Formula & Symmetry & Functional & Result & experimental value \\
\hline
SrZnPF & P4/nmm & HSE06 & calculated least direct gap 1.71 eV & - \\
MgHg$_2$ZnS$_4$ & Pc & HSE06 & calculated least direct gap 2.03 eV & - \\
CsNaZrF6 & F-43m & r2SCAN & calculated least direct gap 7.67 eV & - \\
LiZnSb & F-43m & r2SCAN & calculated least direct gap 1.23 eV & - \\
LiSrGaN$_2$ & P2$_1$/c & HSE06 & calculated least direct gap 3.12 eV & - \\
TaO$_2$F & P3$_1$21 & HSE06 & calculated least direct gap 4.85 eV & TaO2F (perovskite-type with empty A site, Pm-3m): band gap = 4.1 eV (powder, diffuse reflectance) \\
Hg$_3$Sb$_2$F$_{12}$ & P$\bar{1}$ & HSE06 & calculated least direct gap 3.02 eV & - \\
FrAlSiO$_4$ & F$\bar{4}$3m & HSE06 & calculated least direct gap 6.32 eV; density 4.79 g/cm³; energy above competing phases 63 meV/atom & - \\
Ruddlesden-Popper Sr$_2$HfO$_4$ & I4/mmm & HSE06 & calculated least direct gap 5.44 eV; calculated band gap with spin-orbit coupling 5.26 eV; density 6.51 g/cm³; energy above competing phases 24 meV/atom & - \\
BaC$_4$O$_4$ & I4$_1$/a & r2SCAN & calculated least direct gap 3.13 eV & - \\
AgI & F$\bar{4}$3m & HSE06 & calculated least direct gap 2.50 eV & band gap = 2.8 eV (zincblende) \\
CsNaZrTe$_3$ & Cmcm & HSE06 & calculated least direct gap 0.81 eV & - \\